Relaxed structures from a DFT study of Ca on W's site in WSe2 (P63/mmc)

They can include metastable forms and reference structures, such as a clean host or a free molecule. Learned potentials proposed many of the starting structures, and made any amorphous part.

A periodic cell (CaSe76W37, charge -1, atomic moments summing to 0.9 μB), relaxed in r2SCAN+rVV10:
114
Lattice="-11.5501 -8.5737 0 -13.2001 5.7158 0 -6.6001 0 -13.1509" pbc="T T T"
Se -16.304 -7.748 -11.575
Se -18.167 -4.543 -11.563
Se -16.506 -1.814 -11.551
Se -8.451 0.835 -11.561
Se -24.723 -4.783 -11.533
Se -21.432 -4.783 -11.504
Se -14.913 -4.799 -11.486
Se -26.318 -1.953 -11.549
Se -9.994 -1.971 -11.543
Se -23.081 -1.915 -11.531
Se -13.247 -1.94 -11.534
Se -19.828 -1.817 -11.536
Se -24.791 0.921 -11.532
Se -14.863 0.948 -11.54
Se -11.64 0.913 -11.539
Se -21.479 0.982 -11.535
Se -18.178 0.992 -11.531
Se -16.439 3.752 -11.549
Se -19.817 3.856 -11.493
W -14.73 -6.76 -9.864
Ca -18.145 -6.679 -9.863
W -26.363 -3.844 -9.863
W -23.084 -3.822 -9.863
W -13.238 -3.839 -9.863
W -19.827 -3.692 -9.863
W -16.534 -3.663 -9.863
W -24.728 -0.976 -9.863
W -11.616 -0.991 -9.864
W -8.394 -1.019 -9.864
W -21.469 -0.906 -9.863
W -18.162 -0.9 -9.863
W -14.862 -0.936 -9.863
W -10.02 1.848 -9.863
W -23.156 1.873 -9.864
W -19.831 1.933 -9.863
W -16.495 1.887 -9.863
W -13.236 1.889 -9.863
W -18.037 4.678 -9.863
Se -16.304 -7.749 -8.152
Se -21.432 -4.783 -8.223
Se -14.912 -4.8 -8.24
Se -11.591 -4.795 -8.195
Se -18.166 -4.544 -8.163
Se -26.318 -1.952 -8.178
Se -9.994 -1.971 -8.184
Se -23.081 -1.914 -8.196
Se -13.246 -1.94 -8.193
Se -19.828 -1.817 -8.191
Se -16.506 -1.814 -8.176
Se -8.45 0.836 -8.166
Se -14.863 0.948 -8.187
Se -11.639 0.913 -8.188
Se -21.479 0.983 -8.192
Se -18.177 0.992 -8.196
Se -16.438 3.752 -8.178
Se -13.172 3.791 -8.194
Se -19.817 3.856 -8.234
Se -18.149 -6.668 -4.963
Se -14.845 -6.668 -4.952
Se -19.802 -3.808 -4.955
Se -16.496 -3.81 -4.955
Se -18.15 -0.953 -4.953
Se -14.848 -0.952 -4.95
Se -11.55 -0.952 -4.951
Se -8.25 -0.955 -4.956
Se -4.949 -0.955 -4.954
Se -19.801 1.907 -4.953
Se -16.5 1.906 -4.951
Se -13.201 1.907 -4.95
Se -9.903 1.907 -4.955
Se -11.549 -6.668 -4.943
Se -23.099 -3.808 -4.95
Se -13.199 -3.813 -4.949
Se -9.902 -3.812 -4.948
Se -21.452 -0.953 -4.949
Se -14.85 4.766 -4.948
W -13.2 -7.62 -3.281
W -21.45 -4.762 -3.289
W -18.149 -4.762 -3.295
W -14.85 -4.763 -3.287
W -11.55 -4.763 -3.28
W -8.249 -4.763 -3.288
W -23.099 -1.905 -3.28
W -19.8 -1.904 -3.288
W -16.499 -1.906 -3.289
W -13.2 -1.906 -3.287
W -9.899 -1.905 -3.288
W -6.6 -1.905 -3.289
W -18.15 0.953 -3.289
W -14.85 0.953 -3.287
W -11.551 0.954 -3.288
W -8.25 0.953 -3.296
W -4.949 0.953 -3.294
W -16.5 3.811 -3.287
W -13.199 3.812 -3.287
Se -14.854 -6.668 -1.622
Se -11.549 -6.668 -1.612
Se -23.099 -3.813 -1.62
Se -19.798 -3.811 -1.627
Se -16.501 -3.812 -1.625
Se -13.202 -3.809 -1.62
Se -9.897 -3.809 -1.621
Se -6.6 -3.811 -1.624
Se -21.446 -0.951 -1.621
Se -18.149 -0.953 -1.626
Se -14.85 -0.952 -1.624
Se -11.549 -0.952 -1.624
Se -4.95 -0.95 -1.626
Se -8.249 -0.95 -1.628
Se -16.501 1.905 -1.625
Se -13.2 1.907 -1.622
Se -9.898 1.905 -1.628
Se -6.601 1.906 -1.632
Se -14.85 4.761 -1.62

A periodic cell (CaSe76W37, charge -4), relaxed in r2SCAN+rVV10:
114
Lattice="-11.5501 -8.5737 0 -13.2001 5.7158 0 -6.6001 0 -13.1509" pbc="T T T"
Se -16.341 -7.715 -11.59
Se -18.153 -4.574 -11.594
Se -8.415 0.855 -11.593
Se -24.719 -4.778 -11.529
Se -21.418 -4.782 -11.498
Se -14.888 -4.789 -11.494
Se -26.339 -1.937 -11.542
Se -23.073 -1.912 -11.527
Se -13.231 -1.931 -11.53
Se -9.962 -1.946 -11.541
Se -19.81 -1.838 -11.539
Se -16.5 -1.843 -11.547
Se -24.775 0.928 -11.527
Se -11.608 0.92 -11.542
Se -21.465 0.98 -11.528
Se -18.157 0.986 -11.527
Se -14.851 0.951 -11.536
Se -19.806 3.847 -11.497
Se -16.449 3.777 -11.543
Ca -18.157 -6.668 -9.863
W -14.752 -6.722 -9.862
W -26.363 -3.833 -9.863
W -23.077 -3.82 -9.863
W -13.222 -3.831 -9.862
W -19.813 -3.704 -9.863
W -16.495 -3.696 -9.863
W -24.724 -0.98 -9.863
W -11.594 -0.979 -9.863
W -8.346 -1.021 -9.864
W -21.447 -0.913 -9.863
W -18.15 -0.912 -9.863
W -14.862 -0.935 -9.863
W -23.142 1.891 -9.863
W -19.81 1.93 -9.864
W -16.479 1.901 -9.863
W -13.216 1.886 -9.863
W -10.002 1.857 -9.864
W -18.063 4.699 -9.864
Se -21.419 -4.782 -8.229
Se -14.888 -4.788 -8.231
Se -11.574 -4.788 -8.198
Se -26.339 -1.937 -8.184
Se -23.073 -1.912 -8.199
Se -13.231 -1.93 -8.196
Se -9.961 -1.946 -8.185
Se -19.809 -1.838 -8.187
Se -16.5 -1.843 -8.18
Se -11.607 0.921 -8.185
Se -21.464 0.981 -8.198
Se -18.158 0.985 -8.2
Se -14.852 0.95 -8.191
Se -19.805 3.847 -8.23
Se -16.449 3.777 -8.184
Se -13.169 3.796 -8.197
Se -16.342 -7.715 -8.137
Se -18.152 -4.573 -8.134
Se -8.416 0.855 -8.132
Se -18.149 -6.668 -4.967
Se -14.847 -6.669 -4.957
Se -23.1 -3.808 -4.952
Se -19.805 -3.81 -4.957
Se -16.498 -3.811 -4.961
Se -13.198 -3.812 -4.953
Se -18.152 -0.952 -4.954
Se -14.848 -0.952 -4.952
Se -11.549 -0.955 -4.956
Se -8.249 -0.956 -4.959
Se -4.949 -0.952 -4.96
Se -19.802 1.905 -4.955
Se -16.5 1.907 -4.953
Se -13.199 1.907 -4.955
Se -9.9 1.909 -4.96
Se -14.849 4.767 -4.952
Se -11.549 -6.668 -4.944
Se -9.902 -3.813 -4.95
Se -21.453 -0.954 -4.95
W -13.201 -7.62 -3.281
W -21.453 -4.762 -3.285
W -18.149 -4.761 -3.297
W -14.851 -4.763 -3.289
W -11.55 -4.762 -3.279
W -8.25 -4.764 -3.286
W -23.099 -1.906 -3.278
W -19.802 -1.906 -3.286
W -16.5 -1.909 -3.291
W -13.199 -1.907 -3.286
W -9.898 -1.906 -3.288
W -6.598 -1.905 -3.288
W -18.151 0.954 -3.287
W -14.848 0.955 -3.287
W -11.549 0.952 -3.292
W -8.249 0.951 -3.298
W -4.948 0.953 -3.294
W -16.5 3.813 -3.288
W -13.199 3.811 -3.287
Se -14.853 -6.667 -1.619
Se -11.551 -6.668 -1.608
Se -23.101 -3.812 -1.614
Se -19.798 -3.812 -1.623
Se -16.501 -3.812 -1.622
Se -13.203 -3.811 -1.616
Se -9.898 -3.809 -1.616
Se -6.6 -3.81 -1.619
Se -21.449 -0.952 -1.614
Se -18.148 -0.953 -1.624
Se -14.851 -0.952 -1.624
Se -11.549 -0.952 -1.621
Se -8.248 -0.95 -1.626
Se -4.949 -0.95 -1.621
Se -16.499 1.907 -1.622
Se -13.197 1.905 -1.619
Se -9.897 1.902 -1.627
Se -6.6 1.907 -1.631
Se -14.85 4.763 -1.617

A periodic cell (CaSe76W37, charge -3, atomic moments summing to 0.8 μB), relaxed in r2SCAN+rVV10:
114
Lattice="-11.5501 -8.5737 0 -13.2001 5.7158 0 -6.6001 0 -13.1509" pbc="T T T"
Se -16.312 -7.719 -11.576
Se -18.138 -4.557 -11.571
Se -8.415 0.848 -11.571
Se -24.699 -4.774 -11.529
Se -21.397 -4.781 -11.494
Se -14.871 -4.785 -11.497
Se -9.955 -1.953 -11.54
Se -26.315 -1.934 -11.535
Se -23.055 -1.91 -11.528
Se -13.219 -1.93 -11.529
Se -19.799 -1.819 -11.538
Se -16.483 -1.831 -11.541
Se -24.76 0.928 -11.527
Se -11.607 0.921 -11.538
Se -21.451 0.987 -11.528
Se -18.145 0.994 -11.528
Se -14.838 0.954 -11.539
Se -16.427 3.773 -11.538
Se -19.79 3.853 -11.496
Ca -18.136 -6.672 -9.858
W -14.736 -6.718 -9.861
W -26.341 -3.834 -9.862
W -23.057 -3.817 -9.862
W -13.209 -3.831 -9.861
W -19.789 -3.687 -9.862
W -16.479 -3.692 -9.861
W -24.7 -0.975 -9.861
W -11.584 -0.981 -9.862
W -8.341 -1.021 -9.861
W -21.438 -0.906 -9.862
W -18.138 -0.899 -9.862
W -14.841 -0.927 -9.862
W -9.991 1.848 -9.861
W -23.13 1.89 -9.862
W -19.796 1.937 -9.862
W -16.464 1.898 -9.862
W -13.209 1.894 -9.862
W -18.041 4.703 -9.862
Se -21.397 -4.781 -8.229
Se -14.87 -4.784 -8.225
Se -11.559 -4.788 -8.196
Se -18.137 -4.554 -8.151
Se -9.955 -1.953 -8.183
Se -26.314 -1.935 -8.188
Se -23.055 -1.91 -8.195
Se -13.219 -1.929 -8.195
Se -19.798 -1.819 -8.186
Se -16.482 -1.83 -8.183
Se -11.607 0.921 -8.186
Se -21.45 0.987 -8.196
Se -18.145 0.994 -8.196
Se -14.838 0.954 -8.186
Se -16.426 3.772 -8.185
Se -13.149 3.8 -8.194
Se -19.789 3.853 -8.228
Se -16.31 -7.72 -8.146
Se -8.418 0.847 -8.149
Se -18.149 -6.668 -4.965
Se -14.846 -6.668 -4.954
Se -23.1 -3.808 -4.95
Se -19.803 -3.809 -4.956
Se -16.497 -3.81 -4.957
Se -18.151 -0.953 -4.953
Se -14.848 -0.953 -4.951
Se -11.55 -0.954 -4.952
Se -8.25 -0.955 -4.957
Se -4.95 -0.954 -4.957
Se -19.801 1.906 -4.954
Se -16.5 1.906 -4.952
Se -13.2 1.907 -4.951
Se -9.902 1.908 -4.957
Se -14.85 4.766 -4.951
Se -11.549 -6.668 -4.943
Se -13.198 -3.813 -4.95
Se -9.902 -3.813 -4.948
Se -21.453 -0.953 -4.949
W -13.201 -7.621 -3.28
W -21.451 -4.762 -3.286
W -18.149 -4.761 -3.295
W -14.85 -4.763 -3.287
W -11.55 -4.763 -3.278
W -8.249 -4.763 -3.286
W -23.099 -1.905 -3.278
W -19.801 -1.905 -3.286
W -16.499 -1.907 -3.289
W -13.199 -1.907 -3.285
W -9.899 -1.906 -3.287
W -6.599 -1.905 -3.288
W -18.151 0.953 -3.288
W -14.849 0.954 -3.286
W -11.55 0.953 -3.288
W -8.25 0.952 -3.296
W -4.949 0.953 -3.294
W -16.5 3.812 -3.288
W -13.199 3.812 -3.286
Se -14.854 -6.668 -1.62
Se -11.55 -6.669 -1.609
Se -23.1 -3.812 -1.616
Se -19.798 -3.811 -1.623
Se -16.501 -3.812 -1.623
Se -13.202 -3.81 -1.616
Se -9.898 -3.809 -1.617
Se -6.6 -3.81 -1.621
Se -21.448 -0.952 -1.616
Se -18.149 -0.953 -1.624
Se -14.851 -0.952 -1.623
Se -11.549 -0.952 -1.621
Se -8.248 -0.95 -1.626
Se -4.95 -0.95 -1.624
Se -16.5 1.906 -1.623
Se -13.199 1.907 -1.62
Se -9.898 1.904 -1.626
Se -6.6 1.906 -1.631
Se -14.85 4.762 -1.618

A periodic cell (CaSe36W17, charge +1, net moment 1 μB), relaxed in HSE06:
54
Lattice="9.9001 0 0 4.95 8.5737 0 0 0 13.1509" pbc="T T T"
Se 1.834 0.838 1.582
Se 4.98 0.932 1.586
Se 8.126 0.877 1.586
Se 9.898 4.038 1.583
Se 8.3 6.7 1.553
Se 11.543 6.71 1.581
Se 3.255 3.782 1.688
Se 6.635 3.804 1.669
Se 4.963 6.688 1.659
W 3.404 1.797 3.29
W 6.534 1.848 3.293
Ca 9.924 1.922 3.283
W 4.955 4.76 3.288
W 8.234 4.928 3.291
W 11.515 4.913 3.285
W 6.72 7.524 3.283
W 9.913 7.631 3.288
W 13.129 7.582 3.282
Se 3.253 3.787 4.888
Se 6.635 3.807 4.911
Se 4.962 6.69 4.91
Se 1.832 0.841 4.99
Se 4.978 0.929 4.993
Se 8.128 0.88 4.986
Se 9.896 4.037 4.99
Se 8.296 6.706 5.022
Se 11.548 6.711 4.99
Se 3.313 1.91 8.214
Se 6.612 1.91 8.214
Se 9.913 1.911 8.211
Se 4.96 4.767 8.213
Se 8.262 4.769 8.213
Se 11.561 4.768 8.211
Se 6.611 7.627 8.216
Se 9.912 7.63 8.218
Se 13.214 7.629 8.213
W 1.668 0.964 9.864
W 4.967 0.967 9.865
W 8.268 0.965 9.863
W 3.316 3.821 9.862
W 6.617 3.821 9.862
W 9.917 3.824 9.861
W 4.967 6.68 9.863
W 8.265 6.679 9.862
W 11.569 6.678 9.86
Se 3.31 1.912 11.514
Se 6.614 1.913 11.512
Se 9.912 1.914 11.514
Se 4.959 4.769 11.511
Se 8.261 4.77 11.509
Se 11.562 4.772 11.511
Se 6.611 7.628 11.511
Se 9.914 7.627 11.507
Se 13.211 7.628 11.51

A periodic cell (CaSe36W17), relaxed in HSE06:
54
Lattice="9.9001 0 0 4.95 8.5737 0 0 0 13.1509" pbc="T T T"
Se 1.843 0.835 1.584
Se 4.984 0.93 1.576
Se 8.129 0.88 1.596
Se 9.898 4.049 1.588
Se 8.299 6.703 1.554
Se 11.547 6.718 1.576
Se 3.239 3.776 1.696
Se 6.63 3.807 1.669
Se 4.96 6.681 1.66
W 3.421 1.783 3.288
W 6.533 1.855 3.287
Ca 9.931 1.925 3.283
W 4.946 4.755 3.287
W 8.22 4.93 3.289
W 11.511 4.937 3.287
W 6.711 7.512 3.284
W 9.915 7.632 3.288
W 13.138 7.576 3.287
Se 3.239 3.776 4.879
Se 6.629 3.806 4.907
Se 4.962 6.682 4.912
Se 1.842 0.836 4.986
Se 4.986 0.928 4.999
Se 8.133 0.88 4.976
Se 9.898 4.046 4.988
Se 8.298 6.705 5.02
Se 11.548 6.717 4.998
Se 3.312 1.912 8.212
Se 6.612 1.913 8.212
Se 9.913 1.912 8.209
Se 4.959 4.768 8.21
Se 8.26 4.769 8.213
Se 11.562 4.77 8.211
Se 6.61 7.627 8.214
Se 9.913 7.63 8.216
Se 13.213 7.629 8.212
W 1.667 0.964 9.864
W 4.967 0.967 9.863
W 8.268 0.965 9.863
W 3.316 3.821 9.863
W 6.614 3.822 9.863
W 9.917 3.822 9.862
W 4.966 6.677 9.862
W 8.265 6.679 9.863
W 11.57 6.678 9.862
Se 3.312 1.912 11.514
Se 6.613 1.912 11.514
Se 9.913 1.913 11.516
Se 4.96 4.768 11.515
Se 8.261 4.769 11.511
Se 11.563 4.77 11.513
Se 6.61 7.626 11.512
Se 9.914 7.628 11.509
Se 13.213 7.628 11.513

A periodic cell (CaSe36W17, charge -1, net moment 1 μB), relaxed in HSE06:
54
Lattice="9.9001 0 0 4.95 8.5737 0 0 0 13.1509" pbc="T T T"
Se 1.809 0.849 1.575
Se 4.954 0.934 1.596
Se 8.109 0.872 1.583
Se 9.892 4.011 1.573
Se 8.282 6.69 1.576
Se 11.533 6.688 1.595
Se 3.273 3.797 1.67
Se 6.624 3.803 1.663
Se 4.954 6.691 1.658
W 3.374 1.836 3.284
W 6.526 1.855 3.284
Ca 9.907 1.916 3.284
W 4.951 4.765 3.284
W 8.242 4.891 3.285
W 11.528 4.867 3.285
W 6.695 7.551 3.283
W 9.895 7.619 3.284
W 13.124 7.574 3.284
Se 3.273 3.797 4.899
Se 6.623 3.802 4.906
Se 4.955 6.691 4.91
Se 1.81 0.849 4.992
Se 4.955 0.933 4.972
Se 8.11 0.871 4.985
Se 9.892 4.009 4.997
Se 8.281 6.691 4.992
Se 11.534 6.687 4.973
Se 3.299 1.905 8.208
Se 6.599 1.905 8.208
Se 9.9 1.905 8.205
Se 4.948 4.762 8.207
Se 8.248 4.762 8.208
Se 11.55 4.762 8.207
Se 6.598 7.62 8.21
Se 9.9 7.622 8.211
Se 13.2 7.621 8.208
W 1.654 0.957 9.86
W 4.954 0.96 9.861
W 8.255 0.957 9.86
W 3.304 3.814 9.86
W 6.603 3.814 9.86
W 9.905 3.815 9.859
W 4.953 6.671 9.86
W 8.252 6.671 9.86
W 11.557 6.671 9.859
Se 3.299 1.905 11.513
Se 6.6 1.904 11.513
Se 9.9 1.905 11.514
Se 4.949 4.762 11.513
Se 8.249 4.761 11.51
Se 11.55 4.762 11.512
Se 6.598 7.62 11.511
Se 9.901 7.62 11.509
Se 13.2 7.62 11.511

A periodic cell (CaSe36W17, charge -2, net moment 2 μB), relaxed in HSE06:
54
Lattice="9.9001 0 0 4.95 8.5737 0 0 0 13.1509" pbc="T T T"
Se 1.804 0.86 1.566
Se 4.966 0.933 1.579
Se 8.125 0.882 1.576
Se 9.897 4 1.567
Se 8.276 6.689 1.595
Se 11.538 6.702 1.584
Se 3.257 3.787 1.68
Se 6.616 3.806 1.661
Se 4.952 6.681 1.658
W 3.39 1.816 3.285
W 6.524 1.86 3.284
Ca 9.912 1.914 3.283
W 4.941 4.757 3.284
W 8.24 4.864 3.285
W 11.519 4.888 3.284
W 6.673 7.561 3.283
W 9.909 7.631 3.284
W 13.131 7.575 3.285
Se 3.257 3.788 4.888
Se 6.616 3.805 4.907
Se 4.952 6.681 4.911
Se 1.805 0.86 5
Se 4.968 0.931 4.99
Se 8.127 0.88 4.992
Se 9.897 3.998 5.002
Se 8.276 6.688 4.974
Se 11.539 6.699 4.985
Se 3.3 1.905 8.205
Se 6.6 1.904 8.205
Se 9.9 1.905 8.204
Se 4.948 4.763 8.203
Se 8.248 4.762 8.205
Se 11.549 4.762 8.203
Se 6.598 7.621 8.206
Se 9.899 7.623 8.209
Se 13.2 7.623 8.203
W 1.655 0.956 9.86
W 4.954 0.96 9.861
W 8.255 0.957 9.86
W 3.304 3.814 9.86
W 6.602 3.814 9.86
W 9.904 3.816 9.86
W 4.952 6.67 9.859
W 8.251 6.671 9.86
W 11.557 6.671 9.859
Se 3.298 1.904 11.517
Se 6.602 1.904 11.517
Se 9.9 1.905 11.516
Se 4.949 4.762 11.517
Se 8.248 4.761 11.514
Se 11.55 4.763 11.514
Se 6.598 7.62 11.515
Se 9.901 7.619 11.511
Se 13.2 7.621 11.514

A periodic cell (CaSe36W17, charge -3, net moment 1 μB), relaxed in HSE06:
54
Lattice="9.9001 0 0 4.95 8.5737 0 0 0 13.1509" pbc="T T T"
Se 1.803 0.87 1.573
Se 4.958 0.943 1.609
Se 8.119 0.872 1.578
Se 9.908 3.969 1.568
Se 8.289 6.676 1.604
Se 11.545 6.666 1.608
Se 3.309 3.813 1.657
Se 6.629 3.811 1.656
Se 4.969 6.699 1.666
W 3.369 1.882 3.287
W 6.535 1.879 3.285
Ca 9.907 1.903 3.291
W 4.968 4.772 3.286
W 8.259 4.843 3.286
W 11.562 4.821 3.286
W 6.704 7.577 3.287
W 9.907 7.612 3.286
W 13.131 7.571 3.287
Se 3.309 3.813 4.916
Se 6.629 3.81 4.914
Se 4.97 6.698 4.909
Se 1.807 0.867 5.002
Se 4.959 0.941 4.962
Se 8.117 0.868 4.998
Se 9.909 3.971 5.007
Se 8.29 6.675 4.968
Se 11.546 6.665 4.964
Se 3.3 1.906 8.202
Se 6.6 1.905 8.203
Se 9.9 1.906 8.2
Se 4.949 4.764 8.201
Se 8.249 4.763 8.202
Se 11.549 4.763 8.201
Se 6.598 7.621 8.203
Se 9.9 7.623 8.206
Se 13.2 7.623 8.202
W 1.655 0.957 9.858
W 4.954 0.961 9.86
W 8.254 0.957 9.858
W 3.304 3.815 9.859
W 6.603 3.815 9.859
W 9.905 3.816 9.859
W 4.953 6.672 9.859
W 8.251 6.671 9.858
W 11.557 6.67 9.858
Se 3.298 1.905 11.516
Se 6.601 1.904 11.516
Se 9.9 1.905 11.516
Se 4.95 4.763 11.516
Se 8.249 4.762 11.514
Se 11.55 4.763 11.515
Se 6.599 7.621 11.514
Se 9.901 7.62 11.512
Se 13.2 7.622 11.514

A periodic cell (CaSe36W17, charge -4), relaxed in HSE06:
54
Lattice="9.9001 0 0 4.95 8.5737 0 0 0 13.1509" pbc="T T T"
Se 1.795 0.883 1.564
Se 4.972 0.947 1.593
Se 8.132 0.886 1.555
Se 9.912 3.976 1.563
Se 8.276 6.687 1.629
Se 11.556 6.696 1.601
Se 3.292 3.807 1.67
Se 6.622 3.817 1.655
Se 4.966 6.685 1.66
W 3.384 1.852 3.288
W 6.533 1.881 3.284
Ca 9.901 1.902 3.287
W 4.96 4.769 3.287
W 8.263 4.829 3.285
W 11.544 4.858 3.286
W 6.661 7.595 3.29
W 9.922 7.637 3.287
W 13.152 7.574 3.29
Se 3.292 3.807 4.904
Se 6.625 3.817 4.913
Se 4.966 6.682 4.921
Se 8.277 6.685 4.946
Se 1.797 0.882 5.012
Se 4.974 0.946 4.98
Se 8.133 0.884 5.019
Se 9.912 3.973 5.009
Se 11.555 6.693 4.975
Se 3.313 1.912 8.204
Se 6.614 1.911 8.204
Se 9.914 1.915 8.203
Se 4.963 4.771 8.199
Se 8.26 4.769 8.205
Se 11.563 4.77 8.204
Se 6.609 7.626 8.204
Se 9.913 7.63 8.207
Se 13.213 7.633 8.201
W 1.668 0.962 9.861
W 4.968 0.967 9.864
W 8.268 0.965 9.862
W 3.32 3.823 9.863
W 6.612 3.819 9.862
W 9.917 3.825 9.864
W 4.964 6.677 9.863
W 8.263 6.678 9.863
W 11.571 6.679 9.861
Se 3.312 1.912 11.522
Se 6.616 1.91 11.525
Se 9.915 1.913 11.522
Se 4.964 4.77 11.526
Se 8.258 4.769 11.52
Se 11.564 4.771 11.52
Se 6.61 7.628 11.52
Se 9.914 7.628 11.518
Se 13.213 7.631 11.521

A periodic cell (CaSe36W17, charge -2), relaxed in HSE06:
54
Lattice="9.9001 0 0 4.95 8.5737 0 0 0 13.1509" pbc="T T T"
Se 1.8 0.861 1.586
Se 4.936 0.948 1.618
Se 8.083 0.857 1.583
Se 3.309 3.821 1.649
Se 9.895 3.982 1.587
Se 8.284 6.682 1.59
Se 11.528 6.66 1.61
Se 6.628 3.811 1.656
Se 4.959 6.707 1.661
W 3.345 1.897 3.283
W 6.522 1.879 3.285
Ca 9.886 1.895 3.283
W 4.966 4.779 3.284
W 11.56 4.814 3.284
W 8.255 4.867 3.285
W 6.706 7.571 3.282
W 9.889 7.609 3.284
W 13.119 7.565 3.283
Se 4.935 0.946 4.949
Se 3.309 3.82 4.919
Se 6.627 3.81 4.912
Se 4.96 6.708 4.906
Se 1.799 0.86 4.979
Se 8.085 0.856 4.983
Se 9.896 3.98 4.982
Se 8.282 6.683 4.977
Se 11.53 6.659 4.957
Se 3.3 1.906 8.206
Se 6.599 1.905 8.206
Se 9.9 1.905 8.205
Se 4.95 4.764 8.206
Se 8.25 4.763 8.206
Se 11.55 4.762 8.205
Se 6.599 7.621 8.207
Se 9.901 7.623 8.209
Se 13.199 7.621 8.206
W 1.655 0.957 9.861
W 4.954 0.96 9.861
W 8.253 0.956 9.86
W 3.304 3.814 9.86
W 6.604 3.814 9.861
W 9.905 3.815 9.86
W 4.954 6.673 9.86
W 8.253 6.672 9.86
W 11.557 6.67 9.86
Se 3.299 1.905 11.516
Se 6.6 1.904 11.515
Se 9.9 1.905 11.516
Se 4.95 4.763 11.514
Se 8.25 4.762 11.513
Se 11.551 4.762 11.514
Se 6.6 7.621 11.514
Se 9.902 7.621 11.512
Se 13.199 7.62 11.514

A periodic cell (CaSe36W17, net moment 2 μB), relaxed in HSE06:
54
Lattice="9.9001 0 0 4.95 8.5737 0 0 0 13.1509" pbc="T T T"
Se 1.805 0.851 1.58
Se 4.946 0.935 1.603
Se 8.1 0.865 1.582
Se 9.889 4.003 1.582
Se 8.283 6.69 1.576
Se 11.528 6.678 1.598
Se 3.289 3.807 1.659
Se 6.631 3.802 1.663
Se 4.955 6.702 1.662
W 6.522 1.848 3.285
W 3.361 1.856 3.284
Ca 9.902 1.907 3.288
W 4.958 4.768 3.284
W 11.537 4.845 3.284
W 8.259 4.886 3.285
W 6.709 7.566 3.283
W 9.894 7.618 3.284
W 13.107 7.579 3.283
Se 3.289 3.806 4.909
Se 6.63 3.801 4.907
Se 4.955 6.703 4.904
Se 1.807 0.849 4.989
Se 4.946 0.933 4.965
Se 8.097 0.863 4.988
Se 9.89 4.005 4.989
Se 8.283 6.69 4.992
Se 11.529 6.678 4.969
Se 3.3 1.905 8.209
Se 6.599 1.904 8.209
Se 9.9 1.904 8.207
Se 4.949 4.762 8.208
Se 8.249 4.762 8.209
Se 11.55 4.762 8.208
Se 6.599 7.62 8.211
Se 9.9 7.622 8.211
Se 13.2 7.621 8.209
W 1.655 0.957 9.861
W 4.954 0.959 9.86
W 8.254 0.957 9.86
W 3.304 3.814 9.86
W 6.604 3.814 9.86
W 9.905 3.815 9.858
W 4.954 6.672 9.86
W 8.253 6.672 9.86
W 11.556 6.671 9.859
Se 3.299 1.905 11.512
Se 6.6 1.905 11.511
Se 9.899 1.905 11.512
Se 4.949 4.762 11.511
Se 8.249 4.762 11.508
Se 11.549 4.763 11.51
Se 6.599 7.62 11.51
Se 9.9 7.621 11.508
Se 13.199 7.62 11.51

A periodic cell (CaSe36W17, charge -1, net moment 3 μB), relaxed in HSE06 with forces of up to 0.13 eV/Å left:
54
Lattice="9.9001 0 0 4.95 8.5737 0 0 0 13.1509" pbc="T T T"
Se 1.792 0.865 1.567
Se 4.958 0.934 1.597
Se 8.12 0.878 1.566
Se 9.895 3.987 1.568
Se 8.275 6.687 1.593
Se 11.535 6.69 1.596
Se 3.279 3.801 1.666
Se 6.621 3.805 1.661
Se 4.953 6.69 1.661
W 3.363 1.843 3.284
W 6.533 1.857 3.284
Ca 9.9 1.907 3.284
W 4.949 4.762 3.284
W 8.258 4.856 3.284
W 11.528 4.852 3.284
W 6.683 7.581 3.284
W 9.903 7.624 3.284
W 13.124 7.586 3.284
Se 3.279 3.8 4.902
Se 6.621 3.805 4.907
Se 4.954 6.69 4.908
Se 1.793 0.863 5.001
Se 4.959 0.933 4.971
Se 8.12 0.877 5.002
Se 9.895 3.985 5.001
Se 8.275 6.686 4.976
Se 11.536 6.689 4.972
Se 3.3 1.904 8.207
Se 6.6 1.904 8.207
Se 9.9 1.905 8.206
Se 4.949 4.763 8.206
Se 8.249 4.762 8.207
Se 11.55 4.762 8.206
Se 6.598 7.621 8.208
Se 9.899 7.621 8.211
Se 13.201 7.622 8.206
W 1.655 0.957 9.86
W 4.954 0.959 9.86
W 8.255 0.957 9.86
W 3.304 3.814 9.86
W 6.603 3.814 9.859
W 9.905 3.815 9.859
W 4.953 6.671 9.86
W 8.251 6.671 9.86
W 11.557 6.671 9.859
Se 3.299 1.905 11.514
Se 6.601 1.905 11.514
Se 9.9 1.905 11.514
Se 4.949 4.762 11.514
Se 8.249 4.762 11.511
Se 11.55 4.763 11.512
Se 6.599 7.621 11.513
Se 9.9 7.62 11.509
Se 13.199 7.622 11.512

A periodic cell (CaSe36W17, charge +1, net moment 1 μB), relaxed in DD-RSH-CAM:
54
Lattice="9.9001 0 0 4.95 8.5737 0 0 0 13.1509" pbc="T T T"
Se 8.3 6.699 1.55
Se 1.834 0.836 1.574
Se 4.981 0.933 1.584
Se 8.128 0.877 1.579
Se 9.897 4.039 1.576
Se 11.545 6.709 1.579
Se 3.257 3.782 1.682
Se 6.634 3.805 1.663
Se 4.964 6.687 1.653
W 3.4 1.799 3.291
W 6.538 1.852 3.294
Ca 9.925 1.923 3.283
W 4.955 4.76 3.288
W 8.232 4.924 3.291
W 11.515 4.908 3.285
W 6.717 7.524 3.282
W 9.913 7.631 3.288
W 13.133 7.583 3.281
Se 3.254 3.788 4.893
Se 6.634 3.808 4.917
Se 4.962 6.689 4.916
Se 1.832 0.84 4.997
Se 4.978 0.931 4.995
Se 8.129 0.881 4.994
Se 9.895 4.038 4.997
Se 8.295 6.705 5.025
Se 11.549 6.711 4.992
Se 3.313 1.91 8.21
Se 6.612 1.91 8.21
Se 9.913 1.911 8.207
Se 4.96 4.767 8.21
Se 8.261 4.768 8.209
Se 11.561 4.767 8.207
Se 6.611 7.627 8.212
Se 9.912 7.63 8.214
Se 13.214 7.629 8.209
W 1.668 0.964 9.864
W 4.967 0.968 9.865
W 8.269 0.965 9.863
W 3.316 3.821 9.862
W 6.617 3.821 9.862
W 9.918 3.824 9.861
W 4.967 6.68 9.863
W 8.265 6.679 9.862
W 11.57 6.678 9.86
Se 3.309 1.912 11.518
Se 6.614 1.913 11.516
Se 9.911 1.914 11.518
Se 4.959 4.769 11.515
Se 8.261 4.77 11.513
Se 11.561 4.771 11.515
Se 6.611 7.628 11.515
Se 9.913 7.627 11.511
Se 13.21 7.628 11.514
